Crystal & Space group & Case & Method & Remark & Result & experimental value \\
\hline
Sr3Au2Sn4 & C2/m & - & DFT-PBEsol & - & lattice parameter along the a axis 11.47 Å; cell length b 4.846 Å; lattice parameter c 9.322 Å; D_calc 7.511 g/cm3; average nearest-neighbor distance ⟨dNN⟩ 2.932 Å; cell angle beta (conventional cell) 105.0 degrees & - \\
Cs4AgI3 & Cmmm, No. 65 & Hg substituting for Ag, 1 of 4 replaced & DFT (LDA) & - & net magnetic moment of the simulation cell (spin only) 1.003 Bohr magnetons; maximum local spin moment 0.081 Bohr magnetons & - \\
BaB2SiSe6 & P1 & neutral Se vacancy (site 1 of 6), 30-atom cell, from the pure elements & DFT-PBEsol & - & formation energy 2.02 eV & - \\
FePd3Cu(100) & Cmcm, No. 63 & thickness t = 3.9 Å & DFT (r2SCAN) & doubtful & spin polarisation in the vicinity of the Fermi level -58.31 % & - \\
Sr4Te3 & R-3m & neutral Te interstitial, 28-atom cell & AM05 & doubtful & net magnetic moment of the simulation cell (spin only) 0.154 Bohr magnetons; maximum local spin moment 0.003 Bohr magnetons & - \\
TiGa6 & P63/mmc, No. 194 & Nb substituting for Ti, 1 of 6 replaced & DFT (LDA) & - & DOS within ~0.4 eV of EF 0.422 states/eV per atom & - \\
Ge3Se4(010) & C2/m, No. 12 & thickness t = 5.6 Å & hybrid DFT (HSE06) & - & calculated band gap 0.55 eV & - \\
Sr2TiO3F2 & P4/nmm, No. 129 & vanadium substituting for Ti, 25% V doping & M05-2X & doubtful: the step to a band edge, which was taken from another method's bands, may not hold here & calculated largest energy gap near the Fermi level 7.123 eV; calculated gap between the highest occupied and lowest unoccupied levels 7.123 eV & undoped Sr2TiO3F2 (P4/nmm): band gap = 3.36 eV (powder, 295 K, diffuse reflectance) \\
β-Mn-type Mo3Al2C(001) & - & thickness t = 5.1 Å & PBEsol+DMFT & - & maximum long-time d-shell magnetic moment in the paramagnetic phase 0.230 Bohr magnetons; maximum instantaneous local moment of a d shell 1.815 Bohr magnetons; effective mass enhancement 1.146 & - \\
Ti10CuSb5 & C2, No. 5 & - & hybrid DFT (HSE06) & - & DOS within ~0.4 eV of EF 0.546 states/eV per atom & - \\
L21 Ni2CuSb(110) & - & thickness t = 8.3 Å & BLYP & - & DOS within ~0.2 eV of EF 0.807 states/eV per atom & - \\
ordered Cd0.8Zn0.2S & - & (010) film, ~10 Å slab cut parallel to {110} of the cubic parent structure, with O occupying the outermost S sites & DFT-PBEsol & - & calculated minimum direct band gap 0.909 eV & - \\
Rb2Te5 & C2/m & - & r²SCAN+rVV10 & - & volume 38.7 A^3/atom & - \\
TiMo2TaS8 & P-6m2, No. 187 & neutral S-on-Mo antisite, 36 atoms per supercell & hybrid DFT (HSE06) & - & DOS within ~0.4 eV of EF 0.258 states/eV per atom & - \\
Ag3ZnAl6 & P-3m1 & (10-10) surface, 5.1 Å film & DFT (r2SCAN) & - & vacuum work function 4.36 eV & - \\
Tl2HgSnTe4 & I-42m, No. 121 & - & hybrid DFT (HSE06) & - & formation enthalpy -0.31 eV/atom & - \\